DFT results

With DFT-PBEsol, we obtain for Mo in #229 a total DOS at the Fermi energy of 0.591 states/eV per atom, an average Fermi velocity of 8.194 10⁵ m/s, a G_VRH of 128.8 GPa, a Hill Young's modulus E_H of 335.2 GPa, a C11 of 497.8 GPa and a C12 of 171.6 GPa. Experimentally, it has a shear modulus of 125 GPa (polycrystal, 293 K), a Young's modulus of 324 GPa (bcc), a C11 of 465 GPa (body-centered cubic, quoted earlier experiment) and a C12 of 176 GPa (bcc, single crystal, 298 K).
Calculations on Mn2FeCo in #123 (-2% axial strain in the [001] direction) with SCAN yield a total DOS at the Fermi energy of 0.439 states/eV per atom, an average Fermi velocity of 3.537 10⁵ m/s, a DOS spin polarization near E_F of 68.20 % and a largest on-site spin moment of 2.963 μ_B.
With DFT-PBE, we obtain for alpha-Sn (at 6 GPa) a total DOS at the Fermi energy of 0.022 states/eV per atom.
Calculations on PbIn9 in #5 with DFT-PBEsol yield a total DOS at the Fermi energy of 0.432 states/eV per atom.
With DFT-PBE, we obtain for CuZnSn2O6 in #146 a total DOS at the Fermi energy of 0.486 states/eV per atom, a DOS spin polarization near E_F of -100 % and a largest on-site spin moment of 0.629 μ_B.
Calculations on Ti2Fe4SnC in #123 (at 5 GPa) with DFT-r2SCAN yield a total DOS at the Fermi energy of 0.098 states/eV per atom.
Calculations on B1 CdTe (biaxially strained by +0.5% in the (001) plane) with DFT-PBE (remark: doubtful) yield a total DOS at the Fermi energy of 0.525 states/eV per atom.
With DFT-r2SCAN, we obtain for Mg3Au in #194 (remark: doubtful: the k-mesh, or the interpolation on it, may be too coarse) a total DOS at the Fermi energy of 0.250 states/eV per atom.
Calculations on NiS in Fm-3m (-1% biaxial strain in the (001) plane) with DFT-PBEsol (remark: doubtful: the result may have an error that comes from the set-up or the analysis) yield a total DOS at the Fermi energy of 0.627 states/eV per atom.
With DFT-PBE, we obtain for YCd4PO4 in #123 (biaxially strained by +0.8% in the (001) plane) (remark: doubtful: the k-mesh, or the interpolation on it, may be too coarse) a total DOS at the Fermi energy of 0.013 states/eV per atom.
Calculations on AlB2-type MgB2 (+1.5% axial strain in the [1-100] direction) with PBE+D4 yield a total DOS at the Fermi energy of 0.232 states/eV per atom, an average Fermi velocity of 8.425 10⁵ m/s, a strain energy of 2.686 meV per atom and an applied uniaxial stress (σ > 0 for tension) of 6.211 GPa.
With DFT-r2SCAN, we obtain for PdPtGeSi in #6 (at 5 GPa) a total DOS at the Fermi energy of 0.235 states/eV per atom.
With DFT (LDA), we obtain for VB in #225 a total DOS at the Fermi energy of 0.263 states/eV per atom and an average Fermi velocity of 4.438 10⁵ m/s.
With DFT-PBEsol, we obtain for MoSiC2 in #186 (at 6 GPa) a total DOS at the Fermi energy of 0.329 states/eV per atom.
Calculations on WVS2Se2 in #156 (lattice parameters set to WMoS2Se2 values) with vdW-DF2 yield a total DOS at the Fermi energy of 0.214 states/eV per atom, a DOS spin polarization near E_F of -73.50 % and a largest on-site spin moment of 0.967 μ_B.
Calculations on Pt3Cd4 in C2/m (-1% biaxial strain in the (001) plane) with DFT-PBE yield a total DOS at the Fermi energy of 0.415 states/eV per atom, a strain energy of 0.988 meV per atom and an average in-plane stress (tensile positive) of -0.786 GPa.
Calculations on LaNbC2 in #166 (lattice parameters set to YNbC2 values) with LDA+U yield a total DOS at the Fermi energy of 0.177 states/eV per atom and an average Fermi velocity of 4.818 10⁵ m/s.
With DFT-PBE, we obtain for RhCuAl in P3m1 a total DOS at the Fermi energy of 0.474 states/eV per atom and an average Fermi velocity of 5.378 10⁵ m/s.
Calculations on C54 TiSi2 in #70 (-2.4% (010) biaxial strain, out-of-plane dimension fixed) with DFT-PBEsol yield a total DOS at the Fermi energy of 0.367 states/eV per atom and an average in-plane stress (tensile positive) of -13.05 GPa.
With rVV10, we obtain for 1T-ZrTe2 a total DOS at the Fermi energy of 0.315 states/eV per atom, an average Fermi velocity of 3.922 10⁵ m/s, a G_VRH of 19.64 GPa, a Hill Young's modulus E_H of 48.44 GPa, a C11 of 69.62 GPa and a C12 of 16.16 GPa.
Calculations on SiSn in #156 with DFT (LDA) yield a total DOS at the Fermi energy of 0.196 states/eV per atom.
With DFT-PBE, we obtain for CoB in Pnma a total DOS at the Fermi energy of 0.103 states/eV per atom.
With WC, we obtain for KSbO3 in Pm-3m (at 2 GPa) a total DOS at the Fermi energy of 0.146 states/eV per atom.
Calculations on WC in P63mc with LDA+SOC yield a total DOS at the Fermi energy of 0.382 states/eV per atom.